Computed values

With r²SCAN+rVV10, we obtain for ordered Mg0.75Hg0.25S (I-42m) a magnetic moment of 0.00 μB per atom.
Calculations on Co3Rh (P-6m2) (double counting: fixed, kelvin: 300) with r²SCAN+DMFT at 300 K with a fixed double counting, paramagnetic yield a paramagnet's gap by DMFT of 0.0 eV, a paramagnet's largest lasting local moment along one axis by DMFT of 0.51 μB and a largest instantaneous local moment along one axis by DMFT of 1.59 μB.
With HSEsol, we obtain for HgCd2Se2S (Cmc2_1) a volume of 26.9 Å³ per atom.
Calculations on Ba2GdInSe5 (Cmc21) with r²SCAN yield a computed band gap of 1.60 eV. Experimentally, Ba2GdInSe5 (Cmc21) has a band gap of 2.24 eV (diffuse reflectance).
Calculations on a dilute Mn solute in Sc15MnC8 (P3m1) with r²SCAN yield a heat of solution of the dopant of 0.74 eV, a heat of solution of the dopant at saturation of 0.82 eV, a change of volume by one atom of the dopant of -6.8 Å³ and a binding energy of the dopant with a vacancy of 0.13 eV.
Calculations on KGd(CO3)2 (C2/c) with HSE yield a computed least direct gap of 6.21 eV and a computed band gap with spin-orbit coupling of 6.09 eV.
Calculations on the (213) surface of TiFePt2 (I4/mmm) with r²SCAN yield a work function of 4.23 eV.
Calculations on barium pentatitanate (P2_1/c) with r²SCAN yield a volume of 11.9 Å³ per atom. Experiment gives it a volume of 11.77 Å³/atom (diffraction).
With HSE, we obtain for Bi3NbO7 (C222_1) a computed least direct gap of 3.19 eV, a computed band gap with spin-orbit coupling of 2.87 eV, a density of 8.48 g/cm³ and an energy above competing phases of 22 meV/atom.
Calculations on Ba2ZnAs2 (Ibam) with r²SCAN+rVV10 yield a computed band gap of 0.88 eV.
With r²SCAN, we obtain for double perovskite La2MgRhO6 (remark: 55% if the elements aren't told apart) a share of the equilibrium shape on its main form of face of 28 %.
With r²SCAN, we obtain for Fe7Co4Ga (P4/mmm) a formation energy of -0.17 eV per atom.